Simulation summary

LaCuAu<sub>2</sub> in #63
functional: HSE06
volume: 21.8 Å³/atom

Sc<sub>3</sub>Ru<sub>2</sub>Fe in #65
functional: PET-OMat-S (machine-learned potential)
volume: 16.5 Å³/atom

BaSSeSr2Te in No. 1, (1,1) superlattice
functional: r2SCAN
volume: 34.0 Å³/atom

InSn in P4/mmm, 1 + 1 superlattice
functional: PET-OMat-S (machine-learned potential)
volume: 27.8 Å³/atom

tetragonal scheelite BiVO<sub>4</sub>
functional: LDA+U
median energy of the optical transitions: 5.346 eV

tetragonal LaC2 in I4/mmm
functional: PET-OMat-S (machine-learned potential)
volume: 17.1 Å³/atom
lab value: volume 16.95 Å³/atom (diffraction)

Co<sub>3</sub>Pt in #139
functional: LDA
magnetic moment: 1.30 μB/atom

GeP, freestanding sheet
functional: rVV10
computed smallest direct gap: 1.810 eV

IrCo<sub>4</sub> in #87
functional: r2SCAN
density of states within about 0.4 eV of the Fermi level: 0.881 states/eV per atom
spin polarisation near the Fermi level: -60.67 %
largest spin moment on one atom: 1.906 μB

Ta<sub>6</sub>FeRu in #12, (2,2) superlattice
functional: PBEsol
density of states within about 0.4 eV of the Fermi level: 0.709 states/eV per atom
shear modulus (Hill average): 89.24 GPa
Young's modulus (Hill average): 237.6 GPa
Poisson's ratio (Hill average): 0.331
longitudinal speed of sound in a polycrystal: 4.690 km/s
transverse speed of sound in a polycrystal: 2.357 km/s

Ti<sub>2</sub>Ta<sub>2</sub>GeSi in #99
functional: SevenNet-l3i5 (machine-learned potential)
volume: 15.9 Å³/atom

Au<sub>8</sub>CuAgIn<sub>2</sub> in #47, (1,1) superlattice
functional: WC
density of states within about 0.4 eV of the Fermi level: 0.306 states/eV per atom

Po3Bi2, sheet, two layers, parallel, Po over a deeper Po
functional: LDA
ionization potential: 4.89 eV

Nb6AlSb in F4132, 2 + 2 superlattice
functional: HSE06
remark: doubtful: it includes the strain energy of another functional's geometry
formation energy: -0.33 eV/atom

Sr<sub>2</sub>Fe<sub>2</sub>BiAsN in #8, (1,1) superlattice
functional: HSE06
remark: not the ground state; doubtful
computed band gap: 0.00 eV

TaSeS in Cm
functional: rMS-RPBEl
density of states within about 0.4 eV of the Fermi level: 0.458 states/eV per atom

CoNiAlSi<sub>2</sub> in #10, (1,1) superlattice
functional: PBEsol
formation energy: -0.58 eV/atom

CoAgCu4 in Amm2, 1 + 1 superlattice
functional: HSE06
density of states within about 0.4 eV of the Fermi level: 0.248 states/eV per atom
spin polarisation near the Fermi level: -6.52 %
largest spin moment on one atom: 1.957 μB

Ta2SnMoS6Se2 in Pm, 1 + 1 superlattice
functional: rev-vdW-DF2
density of states within about 0.4 eV of the Fermi level: 0.438 states/eV per atom

Sc<sub>2</sub>Ti<sub>2</sub>GaGe in #99, (1,1) superlattice
functional: AM05
density of states within about 0.4 eV of the Fermi level: 1.063 states/eV per atom

Cs<sub>2</sub>BaSrSb<sub>2</sub> in #51, (2,2) superlattice
functional: HSE06
density: 3.993 g/cm³
mean distance to the nearest neighbour: 3.541 Å
lattice constant a: 8.261 Å
lattice constant b: 16.61 Å
lattice constant c: 8.900 Å
mean distance from Sr to its 4 nearest neighbours: 3.348 Å

Te<sub>2</sub>Se, freestanding sheet, parallel-stacked bilayer, Te on top of Se
functional: HSE06+D3
lattice constant a: 4.032 Å
mean distance to the nearest neighbour: 2.862 Å
height between the outermost atoms: 10.60 Å
spacing of the two layers' centres: 7.183 Å

Fe3CuBi2Sb2Te4 in Pm, 1 + 1 superlattice
functional: AM05
remark: not the ground state; doubtful: it includes the strain energy of another functional's geometry
formation energy: 0.30 eV/atom

Zn<sub>2</sub>Cd<sub>2</sub>S<sub>2</sub>SeTe in #81, (2,2) superlattice
functional: r2SCAN
median energy of the optical transitions: 5.616 eV